Simulation summary

According to LAK, orthorhombic ScTaAl2 (Pmn21, no. 31) (+2% (001) biaxial strain, out-of-plane dimension fixed) has a density of states within about 0.2 eV of the Fermi energy of 0.539 states/eV per atom.

According to DFT (LDA), HfZr2WF12 (R-3m) (+1.5% uniaxial strain along [1-100]) has a mean atomic volume of 16.4 Å3/atom.

According to HSE06@PBE, rhombohedral Zn2SnGeO6 (R3, no. 146) ((0001) plane strained biaxially by -1.5%) has a calculated band gap Eg of 2.98 eV.

According to SevenNet-l3i5 (machine-learned potential), tetragonal HgBa2CoO4 (P4/mmm, no. 123) (remark: doubtful: it relaxed to a cell whose proportions differ from the given one's by over 8%) has a GH of 25.32 GPa, a Hill Young's modulus EH of 66.84 GPa, an elastic tensor component C11 of 104.4 GPa, an elastic tensor component C12 of 47.92 GPa, an elastic tensor component C13 of 40.34 GPa and an elastic tensor component C33 of 92.85 GPa.

At the DFT-PBEsol level, a sheet of GaSe (-0.8% uniaxial strain along a shortest lattice vector) shows an average nearest-neighbor distance of 2.453 Å, a vertical distance between the top and bottom atoms of 4.821 Å, a minimum distance from Se to its nearest neighbors of 2.464 Å, a d_max from Se to its first coordination shell of 2.469 Å and an in-plane lateral strain of 0.197 %.

At the DFT-PBEsol level, Ca3AsPO8 (R3m) (+3% uniaxial strain along [11-20], other dimensions held) (remark: doubtful) shows a hole effective mass (harmonic mean over directions) of 2.950 m0.

According to DFT (LDA), hexagonal Nb2SSe3 (P-6m2, no. 187) ((0001) plane strained biaxially by +1.5%) (remark: doubtful) has a density of states within about 0.4 eV of the Fermi energy of 0.720 states/eV per atom.

According to PBE+U, cubic Eu6Ag23P (Fm-3m, no. 225) has a lattice parameter along the a axis of 13.82 Å.

According to DFT-PBEsol, MgSnO3 (Pm-3m) (at 10 GPa) has a mean atomic volume of 12.0 Å3/atom.

According to rev-vdW-DF2, orthorhombic SnGeSeTe (Pmc21, no. 26) ((100) plane strained biaxially by -2%) (remark: doubtful: the gap is so narrow that the bands may be inverted) has an electron effective mass of 0.16 m0.

According to rev-vdW-DF2, hexagonal ReSSe (P63mc, no. 186) has a mean atomic volume of 18.7 Å3/atom.

As measured, ZnS (8-layer polytype, P63mc) has a volume of 19.71 Å³/atom (diffraction). According to PET-OMAD-S (machine-learned potential), 6H-ZnS (P63mc, no. 186) has a mean atomic volume of 19.2 Å3/atom.

At the PET-OMat-S (machine-learned potential) level, hexagonal LaNi3Sn2 (P6/mmm, no. 191) shows an E_form of -0.33 eV/atom.

According to DFT-PBEsol, monoclinic OsRu3As8 (C2/m, no. 12) (remark: without LO-TO splitting) has a highest-frequency Γ mode without LO–TO splitting of 310 cm-1.

According to SCAN, CoNi2GeSi2 (Pm) has a calculated band gap Eg of 0.00 eV.

At the DFT-PBEsol level, tetragonal BaMnSb2 (I4/mmm, no. 139) ((100) plane strained biaxially by -1.2%) shows a magnetization M of 0.00 μB per atom.